When unstrained CdSe (zincblende, F-43m) is measured, the zone-centre TO phonon is 169 cm⁻¹ (300 K).
Q: What does DFT (PBEsol) give for CdSe [F-43m] (in the CdS lattice) (remark: without LO-TO splitting)?
A: The highest zone-center phonon frequency is 210 cm-1.

Q: What does PET-OMat-S (machine-learned potential) give for CoSe [P6_3/mmc] (pressure: 3 GPa) (remark: without LO-TO splitting)?
A: The highest zone-center phonon frequency is 236 cm-1.

Task: estimate the PBE+D3(BJ) result for Bi2Sb2Se3Te3 [Cm] (pressure: 4.5 GPa) (remark: without LO-TO splitting).
Answer: highest zone-center phonon frequency 185 cm-1

Experimentally, NaAlH4 (I41/a) has a highest zone-centre phonon of 1762 cm⁻¹ (Raman).
Q: What does PBEsol+D3(BJ) give for NaAlH4 [I4_1/a] (remark: without LO-TO splitting)?
A: The highest zone-center phonon frequency is 1773 cm-1.

Q: What does MACE-MPA-0 (machine-learned potential) give for IrPt [R-3m] ((10-10) plane strained biaxially by +3%) (remark: without LO-TO splitting)?
A: The highest zone-center phonon frequency is 152 cm-1.

Task: estimate the DFT (PBEsol) result for BaAgBi [P6_3/mmc] (pressure: 0.5 GPa) (remark: without LO-TO splitting).
Answer: highest zone-center phonon frequency 132 cm-1

Task: estimate the MACE-MPA-0 (machine-learned potential) result for hcp Cu (+3% [11-20] uniaxial strain, lateral dimensions fixed) (remark: without LO-TO splitting).
Answer: highest zone-center phonon frequency 226 cm-1

Q: What does PET-MAD-S 1.6 (machine-learned potential) give for ZrMoCN [P3m1] (remark: without LO-TO splitting)?
A: The highest zone-center phonon frequency is 625 cm-1.

Task: estimate the DFT (PBEsol) result for 2H-LiNbS2 [P6_3/mmc] (uniaxial strain ε = -3.6% along [11-20]) (remark: without LO-TO splitting).
Answer: highest zone-center phonon frequency 476 cm-1

Task: estimate the PET-OMAD-S (machine-learned potential) result for cubic perovskite LaAlO3 (+3% [111] uniaxial strain, lateral dimensions fixed) (remark: without LO-TO splitting).
Answer: highest zone-center phonon frequency 621 cm-1

Q: What does DFT (LDA) give for tetrataenite (NiFe) (remark: without LO-TO splitting)?
A: The highest zone-center phonon frequency is 301 cm-1.

Q: What does DFT (PBEsol) give for SnPb3S4 [Cmmm] (pressure: 6 GPa) (remark: without LO-TO splitting)?
A: The highest zone-center phonon frequency is 267 cm-1.

Task: estimate the DFT (PBEsol) result for Mg4SSeTe2 [P-42m] ((001) plane strained biaxially by -1%) (remark: without LO-TO splitting).
Answer: highest zone-center phonon frequency 306 cm-1

Q: What does SevenNet-l3i5 (machine-learned potential) give for Sc5Al2As7 [C2/m] (remark: without LO-TO splitting)?
A: The highest zone-center phonon frequency is 237 cm-1.

Q: What does PET-OMat-S (machine-learned potential) give for Ru4GeV [P-6] (remark: without LO-TO splitting)?
A: The highest zone-center phonon frequency is 336 cm-1.

Task: estimate the DFT (PBEsol) result for a sheet of SnO (biaxial in-plane strain ε = +2%) (remark: without LO-TO splitting).
Answer: highest zone-center phonon frequency 505 cm-1